## hexagonal YGaO3 (P63cm, No. 185)
HSE results
ΔHf: -2.85 eV/atom

## Ca3 F2 Nb4 O12 (R-3m, No. 166)
HSE results
ΔHf: -3.09 eV/atom

## Al4 C1 O4 (Cmc21, No. 36)
HSE results
ΔHf: -2.40 eV/atom
measured: formation enthalpy -2303 kJ/mol (powder, 298.15 K, vapour pressure measurements)

## CdZn2O3 (Cmc21)
r²SCAN results
ΔHf: -1.49 eV/atom

## InGe2Te3 (Immm)
r2SCAN+rVV10 results
ΔHf: -0.13 eV/atom

## Ag2HgI4 (P-42m)
r2SCAN+rVV10 results
ΔHf: -0.29 eV/atom

## ordered Mg0.25Zn0.75S (I-42m, No. 121)
r2SCAN+rVV10 results
ΔHf: -1.13 eV/atom

## Ba1 Sn2 (P-3m1, No. 164)
r²SCAN results
ΔHf: -0.68 eV/atom

## TlScO2 (Pmmn)
r2SCAN+rVV10 results
ΔHf: -2.66 eV/atom

## P3 Pd2 Sr3 (P-62m, No. 189)
r²SCAN results
ΔHf: -1.07 eV/atom

## As1 Sc3 Te2 (C2/m, No. 12)
r²SCAN results
ΔHf: -1.44 eV/atom

## La2Cu2Cd (Cmmm)
r²SCAN results
ΔHf: -0.27 eV/atom

## Ce1 Ga2 (P6/mmm, No. 191)
r²SCAN results
ΔHf: -0.72 eV/atom
measured: formation enthalpy -213.3 kJ/mol (high-temperature direct synthesis calorimetry)

## Se3 Ti1 (P21/m, No. 11)
r2SCAN+rVV10 results
ΔHf: -0.96 eV/atom

## Bi2 Fe4 O9 (Pbam, No. 55)
r2SCAN+U results
ΔHf: -1.59 eV/atom

## Ba1 O6 Os1 Rb2 (C2/m, No. 12)
r²SCAN results
ΔHf: -1.79 eV/atom

## O7 Si2 Ti2 (C2/m, No. 12)
GGA-PBEsol results
ΔHf: -2.82 eV/atom

## ScS (P63/mmc)
r²SCAN results
ΔHf: -2.12 eV/atom
measured: ScS (Fm-3m): formation enthalpy -413 kJ/mol, or -2.14 eV/atom (powder, 298 K, mass-loss Knudsen effusion)

## rock-salt BaO
r2SCANh results
ΔHf: -2.76 eV/atom
measured: formation enthalpy -553.5 kJ/mol (NaCl type, 298 K)

## Pt2 Te1 (Fm-3m, No. 225)
r2SCAN+rVV10 results
ΔHf: 0.17 eV/atom

## Mg1 Mn2 O8 P2 (P21/c, No. 14)
r2SCAN+U results
ΔHf: -2.60 eV/atom

## Br1 In5 Se5 (Pmn21, No. 31)
r²SCAN results
ΔHf: -0.70 eV/atom

## Cu2CdSiTe2Se2 (Fmm2)
r²SCAN results
ΔHf: -0.33 eV/atom

## Cu3VSe2S2 (Cmm2)
r²SCAN results
ΔHf: -0.66 eV/atom